Calculated properties

Compound  Symmetry  Case  Theory  Calculated band gap [eV]  lab value
ScCu3In2O6  C2/m  -  r²SCAN  1.23  -
BaPtSi  P2_13  -  GGA-PBE  0.00  -
Nb2SiC  P4/mmm  +1% biaxial strain in the (001) plane  r²SCAN  0.00  -
NiCdTi2O6  R3  on the lattice of NiZnTi2O6  GGA-PBEsol  1.05  -
ordered Si0.5Ge0.5  P3m1  -  GLLB-SC  0.73  Si0.5Ge0.5 (alloy, amorphous): optical gap 1.45 eV (film, hydrogenated a-Si,Ge:H, about 50 at.% Ge, glow discharge, Tauc plot)
AlGa2N3  Cc  -  TASK  3.79  AlGa2N3 (alloy, P63mc): band gap 4.09 eV (film, photoluminescence peak)
BaPb2P2  P-3m1  -  HSEsol  0.47  -
ZrSe2 (zirconium diselenide)  -  two-dimensional crystal  HSEsol  1.13  -
TiTaAl6  Cmmm  +3% biaxial strain in the (001) plane, other dimensions held  PW91  0.00  -
SiWO5  Pmmm  at 8 GPa  GGA-PBEsol  0.00  -
BaMnAsCl  Cm  +1.2% biaxial strain in the (001) plane  HSE  1.83  -
Pb2GeSe3  P-3m1  -  PBE0  0.89  -